Simulation summary

- monoclinic Bi1 Hg2 In1 Sr1 (C2/m): HSE density of states N(E) averaged over approximately EF ± 0.4 eV 0.198 states/eV per atom
- monoclinic Br2 Pb3 S2 (C2/m): HSE calculated Eg (direct) 2.099 eV
- monoclinic ordered Sn0.5Ge0.5Te (C2), Bi on the Sn site (site 2 of 3), site fraction 1/9: SG4 (remark: doubtful: it includes the strain energy of another functional's geometry) energy of substitution 0.54 eV
- monoclinic Cl1 Gd1 H2 O2 (P21/m): DD-r2SCANH calculated widest band gap in the vicinity of the Fermi level 7.236 eV, calculated E_LUMO − E_HOMO 7.236 eV, largest single-site spin moment (m_max) 6.970 μ_B
- hexagonal Bi2 In6 Ni1 (P-62m), (10-10) face, film thickness 13.8 Å: r²SCAN WF 4.23 eV
- InGa3As4 (P3m1), Si substituting for In, 1 in 4: r²SCAN (remark: doubtful) energy of substitution 1.17 eV
- tetragonal Al1 As1 B2 P2 (I-4m2), (100) face, film thickness 8.6 Å: HSE12 calculated band-gap energy 0.21 eV
- LiCl (F-43m), Cd substituting for Li, 1 in 27: r²SCAN a-axis length 5.512 Å, average distance from the dopant site to its 4 nearest neighbors 2.753 Å, volumetric strain based on volume per atom 2.493 %
- Ga2SSe2 (I41md), neutral Se vacancy, 30-atom cell, from the pure elements: LDA (remark: doubtful: it includes the strain energy of another functional's geometry) E_f 2.17 eV
- ullmannite-type IrBiSe, Pb on the Bi site, site fraction 1/8: LDA (remark: doubtful) energy of substitution 0.57 eV
- trigonal Ga2 In1 Se2 Te1 (P3m1), neutral Ga monovacancy (next to 1 In and 3 Se), 48-atom supercell: LDA (remark: doubtful) calculated widest band gap in the vicinity of the Fermi level 0.229 eV
- Pt4Ag (R-3m), neutral Pt vacancy (next to 12 Pt), 35-atom cell, Ag-rich: HSE (remark: doubtful: it includes the strain energy of another functional's geometry) E_f 0.64 eV
- Ta3Nb2C2N3 (P3m1), Ru substituting for Ta (site 1 of 3), 1 in 12: SOGGA11 energy of substitution 1.34 eV
- hexagonal Hg3 Y1 (P63/mmc): r²SCAN a-axis length 6.624 Å, c-axis length 4.922 Å, theoretical density 12.26 g cm⁻³, average nearest-neighbor distance ⟨dNN⟩ 3.111 Å, minimum atomic pair distance r_min 3.104 Å [expt.: a = 6.544, c = 4.873 Å (Mg3Cd type, hexagonal, powder X-ray diffraction)]
- Rh2Pt (P-3m1), (0001) surface, 19.9 Å film: r²SCAN surface energy per unit area 2.51 J/m²
- trigonal Co8 Ir3 Rh5 (P3m1), Fe on the Co site (site 8 of 8), 12.5% Fe substitution: r²SCAN density of states N(E) averaged over approximately EF ± 0.4 eV 0.972 states/eV per atom, spin polarization near EF -30.44 %, total magnetization of the cell 18.07 μ_B, largest single-site spin moment (m_max) 2.983 μ_B